First-principles data

orthorhombic PtH<sub>2</sub>Br<sub>2</sub> (No. 65) was studied in LDA, where its volume equals 16.5 Å³ per atom.

AuZn5 (P-62m) (-1.5% biaxial strain in the (0001) plane) was studied in r2SCAN, where its volume equals 14.3 Å³ per atom.

orthorhombic ordered InTe<sub>0.5</sub>S<sub>0.5</sub> (No. 31) (uniaxial [001] strain of +2%) was studied in r2SCAN, where its lattice constant a equals 4.219 Å, its lattice constant b equals 5.026 Å, its lattice constant c equals 11.27 Å, its density equals 5.410 g/cm³, its mean distance to the nearest neighbour equals 2.640 Å and its shortest distance from S to its first shell of neighbours equals 2.549 Å.

monoclinic Ca<sub>2</sub>In<sub>3</sub>Sn (No. 8) was studied in r2SCAN+SOC, where its density of states within about 0.2 eV of the Fermi level equals 0.349 states/eV per atom.

orthorhombic ScInZnSe<sub>3</sub> (No. 63) was studied in HSE06, where its calculated smallest direct gap equals 2.065 eV and its hole mass (harmonic mean over directions) equals 0.702 m_e.

Within MACE-MPA-0 (machine-learned potential), trigonal RbZnSbI<sub>6</sub> (No. 149) is found to have a shear modulus (Hill average) of 2.93 GPa, a Young's modulus (Hill average) of 7.91 GPa, an elastic constant C11 of 19.61 GPa, an elastic constant C12 of 10.40 GPa, an elastic constant C13 of 5.72 GPa and an elastic constant C33 of 7.45 GPa.

tetragonal ordered Mg<sub>0.5</sub>Hg<sub>0.25</sub>Zn<sub>0.25</sub>Te (No. 115) was studied in BEEF-vdW, where its lowest optical phonon at the zone centre (negative if imaginary) equals 24.30 cm⁻¹.

rhombohedral Mg<sub>2</sub>RhIn<sub>3</sub> (No. 166) was studied in PBEsol, where its density of states within about 0.4 eV of the Fermi level equals 0.383 states/eV per atom, its shear modulus (Hill average) equals 26.19 GPa, its Young's modulus (Hill average) equals 70.40 GPa, its elastic constant C11 equals 96.95 GPa, its elastic constant C12 equals 56.66 GPa and its elastic constant C13 equals 55.85 GPa.

Within HSE06, tetragonal AgMg<sub>2</sub>GaO<sub>4</sub> (No. 121) is found to have a lattice constant a of 4.829 Å, a lattice constant c of 8.692 Å, a density of 4.754 g/cm³, a mean distance to the nearest neighbour of 1.945 Å, a shortest distance from O to its first shell of neighbours of 1.852 Å and a longest distance from O to its first shell of neighbours of 1.995 Å.

Ba2MgS2Br2 (I4/mmm) was studied in PBEsol, where its elastic Debye temperature equals 226.9 K.

trigonal Mg<sub>2</sub>SiO<sub>4</sub> (No. 164) was studied in PBEsol+D3(BJ) (remark: doubtful: it includes the strain energy of another functional's geometry), where its formation energy equals -2.86 eV per atom. When Mg2SiO4 (Pnma) is measured, the formation enthalpy is -2174 kJ/mol (298 K).

alpha-Ti (No. 194) (+2.4% biaxial strain parallel to (10-10)) was studied in r2SCAN, where its volume equals 17.8 Å³ per atom. As measured, unstrained Ti (P63/mmc) has a volume of 17.66 Å³/atom (diffraction).